Simulation summary

At the DFT (r2SCAN) level, orthorhombic Co$_2$AgZn$_3$ in Cmmm, no. 65 shows an occupation n_3d per Co atom of 7.9, a centroid of the occupied Co 3d PDOS (E$_F$ = 0) of -2.25 eV, an occupation n_4d per Ag atom of 9.8, a centroid of the occupied Ag 4d PDOS (E$_F$ = 0) of -5.67 eV, an occupation n_3d per Zn atom of 10 and a centroid of the occupied Zn 3d PDOS (E$_F$ = 0) of -7.63 eV. According to DFT (r2SCAN), rhombohedral LaNiPtAl in R3m, no. 160 has a ħω_p (intraband, unscreened) of 4.95 eV, a lowest bare plasma energy over all polarisations of 3.94 eV, a lowest plasmon excitation energy of 13.04 eV, a −ε′/ε″ (633 nm) of 0.37, a solar absorptance at zero transmittance of 38 % and a VLT (10 nm film) of 28 %. At the DFT (r2SCAN) level, monoclinic Mg$_8$Pd$_2$Al in C2/m, no. 12 shows an unscreened plasma frequency of 5.23 eV, a root mean square (RMS) electron velocity on the Fermi surface of 7.99 ×10⁵ m/s, a ρ$_{0λ}$ product of 15.3 ×10⁻¹⁶ Ω m², a minimum plasma frequency of 4.87 eV, a highest plasma frequency ω$_p$ in any direction of 5.76 eV and a product of bulk resistivity and mean free path (ρ$_{0λ}$) along the optimal axis of 13.2 ×10⁻¹⁶ Ω m². According to DFT (r2SCAN), monoclinic HfTi$_2$Ni$_3$PdAs$_4$ in Pm, no. 6 has an occupation n_4d per Pd atom of 9.2, a centroid of the occupied Pd 4d PDOS (E$_F$ = 0) of -3.87 eV, an occupation n_4s per As atom of 1.6, a centroid of the occupied As 4s PDOS (E$_F$ = 0) of -12.27 eV, an occupation n_4p per As atom of 3.8 and a centroid of the occupied As 4p PDOS (E$_F$ = 0) of -4.44 eV. At the DFT (r2SCAN) level, orthorhombic Ga$_4$Bi in Imma, no. 74 shows an occupation n_6p per Bi atom of 2.8 and a centroid of the occupied Bi 6p PDOS (E$_F$ = 0) of -2.82 eV. At the r2SCAN+U level, RbLiPuCl6 in P-31c shows a magnetization of 0.16 T. At the hybrid DFT (HSE06) level, orthorhombic Cd$_2$BeO$_3$ in Cmc2$_1$, no. 36 shows a calculated bandgap energy of 2.1 eV. According to r2SCAN+U, triclinic CsFePO$_4$·6H$_2$O in P1, no. 1 has an occupation n_5p per Cs atom of 6.0, an occupied Cs 5p band centre relative to the VBM of -8.19 eV, an occupation n_3d per Fe atom of 6.2, an occupied Fe 3d band centre relative to the VBM of -3.18 eV, an occupation n_1s per H atom of 0.4 and an occupied H 1s band centre relative to the VBM of -8.85 eV. According to DFT (r2SCAN), tetragonal Pt$_3$Ga in P4/mbm, no. 127 has an absorption cross section per unit volume of a small sphere in water from 400 to 700 nm of 10 μm²/μm³ and an absorption cross section per unit volume of a small sphere in water from 700 to 1350 nm of 4.0 μm²/μm³. According to hybrid DFT (HSE06), triclinic In$_4$Sn$_3$O$_{12}$ in P$\bar{1}$, no. 2 has a calculated E$_g$ (direct) of 2.80 eV, a calculated band gap including spin-orbit coupling of 2.76 eV and a calculated SOC-corrected minimum direct gap of 2.80 eV. In experiments on In4Sn3O12 (alloy, R-3), the optical gap is 3.8 eV (film, UV absorption edge). In experiments on In4Sn3O12 (phase not stated), the optical gap is 3.5 eV (film, 1e+21 carriers per cm³, 298 K, rough value, sputtered at room temperature, degenerate n-type, optical transmission). At the r2SCAN+U level, NiSn2F6 in C2/c (remark: elastically unstable) shows an elastic stiffness C11 of 63.8 GPa, an elastic stiffness C12 of 27.2 GPa, an elastic stiffness C13 of 16.8 GPa, an elastic stiffness C22 of 75.5 GPa, an elastic stiffness C23 of 24.7 GPa and an elastic stiffness C33 of 41.6 GPa. According to r2SCAN+rVV10, triclinic C$_{11}$H$_{14}$N$_2$O$_3$Pt in P$\bar{1}$, no. 2 has a nearest-neighbour H–O distance of 1.03 angstrom, a nearest-neighbour H–C distance of 1.08 angstrom, a nearest-neighbour C–O distance of 1.23 angstrom, a nearest-neighbour N–C distance of 1.30 angstrom and a nearest-neighbour Pt–C distance of 1.97 angstrom.